Calculated properties

Ag2CdSnSeS3 in Cm, Fe on Cd's site
functional: the study of a defect (r2SCAN+rVV10, along one configuration coordinate)
full width at half-maximum (FWHM) of the defect-related PL band at 300 K: 0.19 eV

Zn$_{3}$Ir$_{4}$Si in I4/mmm, #139
functional: r2SCAN
net spin moment: 0.00 μ_B/atom

SnBe$_{16}$Zn$_{15}$Te$_{32}$ in I$\bar{4}$m2, #119
functional: HSE06
net spin moment: 0.00 μ_B/atom

Cu$_{7}$Ag$_{16}$KP$_{8}$S$_{32}$ in I$\bar{4}$, #82
functional: r2SCANh
V/N: 20.5 Å³ per atom

LiSbO$_{2}$ in C2/c, #15
functional: DD-r2SCANH with spin-orbit coupling
lowest direct band-to-band transition energy minus band gap in DD-r2SCANH: 0.26 eV

BaSiN$_{2}$ in Cmce, #64
functional: r2SCAN+rVV10
shear modulus of elasticity: 42 GPa
Young's modulus: 111 GPa

β-VAgO$_{3}$ in Cm, #8
functional: HSE06
computed min. direct gap: 2.86 eV
computed band gap including spin-orbit coupling: 2.82 eV

hübnerite (manganese tungstate)
functional: r2SCAN+rVV10
enthalpy of formation: -2.34 eV per atom
measured: formation enthalpy -1305 kJ/mol (monoclinic, 298 K)

La$_{2}$Ta$_{2}$P$_{4}$O$_{24}$SSe in P1, #1
functional: HSE06
enthalpy of formation: -2.40 eV per atom

TaCu$_{2}$RbSe$_{4}$ in Ama2, #40
functional: r2SCAN
crystal density: 5.45 g/cm^3
formation energy ΔE$_{cp}$ relative to the most competing phases: -10 meV/atom
cohesion energy: 4.21 eV per atom

GdMg2Au in Cmcm, (130) surface
functional: r2SCAN
γ$_{surf}$: 0.98 J/m2

PbO in P4/nmm, #129, no spin
functional: r2SCAN
crystal density: 8.74 g/cm^3
cohesion energy: 4.08 eV per atom
measured: PbO (red, P4/nmm): density 9.36 g/cm³ (298 K), cohesive energy 3.4214 eV per atom (0 K)

In$_{32}$RuAs$_{7}$P$_{24}$ in P1, #1
functional: HSEsol
remark: the magnetic order is undecided
net spin moment: 0.02 μ_B/atom

SnHgCuAgSe$_{4}$ in I$\bar{4}$, #82, interstitial H atom
functional: a hydrogen-like model (on r2SCAN's band mass)
remark: a hydrogen-like estimate
donor depth below E$_{c}$: 0.00 eV
ionization energy of the deepest defect level, measured from the nearer band edge: 0.00 eV

In$_{2}$SrO$_{4}$ in Pnma, #62
functional: G₀W₀@r2SCAN
computed minimum direct gap minus fundamental gap from G0W0, excluding exciton binding: 0.05 eV

ZrCuKS$_{3}$ in Cmcm, #63
functional: r2SCAN
enthalpy of formation: -1.50 eV per atom

pseudocubic Si$_{3}$P$_{4}$(100) surface in P$\bar{4}$3m, #215
functional: r2SCAN
ionization energy: 5.34 eV

Ba2Zn2ClF7 in P21/m
functional: an estimate of Ce³⁺'s light (PBEsol ΔSCF and a learned potential's force constants)
estimated Ce³⁺ Stokes shift: 0.13 eV
estimated FWHM of each of the two Ce³⁺ emission bands at 300 K: 141 meV

Ta$_{2}$Ni$_{4}$O$_{9}$ in Pbcn, #60
functional: r2SCAN
largest atom-resolved magnetic moment: 1.61 μ_B
μ_0M_s: 0.00 T
lowest energy among non-FM spin configurations, referenced to FM: -22 meV per magnetic atom

OsSn$_{11}$Ba$_{4}$O$_{16}$ in P1, #1
functional: HSEsol
crystal density: 6.46 g/cm^3
formation energy ΔE$_{cp}$ relative to the most competing phases: 225 meV/atom

PtErSi(201) surface in Pnma, #62
functional: r2SCAN
electron work function: 3.64 eV

GeTe in F$\bar{4}$3m, #216
functional: HSEsol
V/N: 36.7 Å³ per atom
measured: GeTe (Fm-3m): volume 27.16 Å³/atom (diffraction)

GaHo$_{3}$O$_{6}$ in Cmc2$_{1}$, #36
functional: r2SCAN
crystal density: 8.46 g/cm^3
formation energy ΔE$_{cp}$ relative to the most competing phases: 0 meV/atom

Tm$_{2}$S$_{3}$ in P2$_{1}$/m, #11, Si-on-S substitution
functional: r2SCAN, against HSE06's band edges
remark: 4f levels left out
donor depth below E$_{c}$: 0.79 eV